1. LaCo3SiB (P6/mmm): r²SCAN number of 3p electrons per silicon atom in filled states 2.9, mean energy of the filled silicon 3p states measured from the Fermi level -3.93 eV, number of 2p electrons per boron atom in filled states 2.6, mean energy of the filled boron 2p states measured from the Fermi level -3.86 eV
2. CaO2 (Immm): GW (G₀W₀@r²SCAN) calculated electronic band gap 5.51 eV
3. DyCl3 (Cmcm): HSE06 (remark: 4f levels left out) calculated direct gap E_g^dir 4.96 eV
4. Ga2Pt2MgCa (P-3m1): r²SCAN shear modulus of elasticity 36.5 GPa, elastic modulus 95.9 GPa, Poisson's ratio σ 0.31, theoretical density 8.71 g/cm^3, bulk modulus under hydrostatic loading 76.3 GPa, A^U 0.93
5. GaPtRuFe (F-43m): r²SCAN spectral reflectance R(λ) at 450 nm 58 %, spectral reflectance R(λ) at 550 nm 52 %, spectral reflectance R(λ) at 633 nm 53 %, spectral reflectance R(λ) at 650 nm 53 %
6. CuBiOS (C222_1): r²SCAN calculated direct gap E_g^dir 1.24 eV, calculated SOC-corrected band gap 0.89 eV [measured: CuBiOS (P4/nmm): band gap 1.07 eV (powder, infrared diffuse reflectance)]
7. CuCa2Si3 (Fmmm): r²SCAN calculated electronic band gap 0.00 eV
8. Ni10SrP6 (Cmce): r²SCAN plasma energy 1.84 eV, r.m.s. Fermi speed 1.70 ×10⁵ m/s, ρλ 27.5 ×10⁻¹⁶ Ω m², minimum plasma energy ħω_p 1.51 eV, largest principal plasma frequency 2.17 eV, electrical resistivity times electron mean free path (ρ·λ) for transport along the best axis 21.7 ×10⁻¹⁶ Ω m²
9. Au2Ag4Sr3 (C2/m): r²SCAN spectral reflectance R(λ) at 450 nm 56 %, spectral reflectance R(λ) at 550 nm 60 %, spectral reflectance R(λ) at 633 nm 55 %, spectral reflectance R(λ) at 650 nm 54 %
10. NiFeMo (C2/m): r²SCAN avg. Bader vol. (Mo) 14.1 Å3, avg. Bader vol. (Fe) 11.4 Å3, avg. Bader vol. (Ni) 12.0 Å3
11. NiAs-type TiSb (P6_3/mmc): r²SCAN V_zz(Ti) -5.84 ×10²¹ V/m², Ti-site field-gradient asymmetry parameter 0.03, magnitude of e²qQ/h at the Ti site 34.9 MHz, highest-frequency Ti NQR line 7.47 MHz, V_zz(Sb) 3.49 ×10²¹ V/m², Sb-site field-gradient asymmetry parameter 0.01
12. HfZrFeCo (F-43m): r²SCAN K_0 145 GPa